tetragonal HgAl2Te4 in I-4 | HSE06@PBE | calculated bandgap energy 1.83 eV
monoclinic ZnCd2C3N6 in C2/m, under biaxial strain of -1% in the (010) plane | HSE06 hybrid DFT | calculated bandgap energy 3.55 eV
hexagonal lithium chloride in P6_3/mmc | HISS | calculated bandgap energy 7.64 eV [experiment: LiCl (rock salt, Fm-3m): band gap 9.4 eV (mostly low-temperature values)]
ZnO in P42/mnm, +0.8% uniaxial strain along [001] | WC | calculated bandgap energy 0.72 eV [experiment: unstrained ZnO (phase not stated): band gap 3.44 eV (single crystal, 1.2 K, from exciton A series limit, exciton reflection spectra)]
K2LiScI2Br4 in I4/m | GGA-PBEsol | calculated bandgap energy 2.83 eV
tetragonal BaSr3Ni4Si4 in I4mm, at 4 gigapascals | HSEsol+SOC | calculated bandgap energy 0.00 eV
tetragonal HfW in P4/nmm | SG4 | calculated bandgap energy 0.00 eV
trigonal Zr3S5Te in P3m1, uniaxially strained by -1.5% along [11-20] | MN12-SX | calculated bandgap energy 0.00 eV
orthorhombic IrCoSi2 in Pmn2_1 | HISS | calculated bandgap energy 0.00 eV
hexagonal TaAuCo in P6_3/mmc | r2SCAN meta-GGA | calculated bandgap energy 0.00 eV
AlB7N8 in P3m1, +1% biaxial strain in the (0001) plane | RS-DDH | calculated bandgap energy 5.20 eV
cubic spinel zinc orthogermanate in Fd-3m | HISS | calculated bandgap energy 4.59 eV [experiment: Zn2GeO4 (R-3): band gap 4.4 eV (powder, diffuse reflectance)]